Formula & Space group & Case & measured & Method & Volume [Å³/atom] \\
\hline
rhombohedral ScCuO$_2$ & - & +1.5% isotropic strain within the (0001) plane & unstrained ScCuO2 (R-3m): volume = 12.75 Å³/atom (diffraction) & rigid-ion Morse (force field) & 13.0 \\
BaCu$_4$P$_2$ & R$\bar{3}$m, #166 & -3% isotropic strain within the (0001) plane & - & PBEsol & 15.5 \\
Fe$_4$Ni$_3$ & I4/mmm, #139 & uniaxial strain ε = -2.4% along [001] & - & PBEsol & 10.7 \\
C$_{12}$H$_4$I$_4$O$_2$S$_4$ & P$\bar{1}$, #2 & - & volume = 17.76 Å³/atom (300 K, diffraction) & vdW-DF2 & 18.4 \\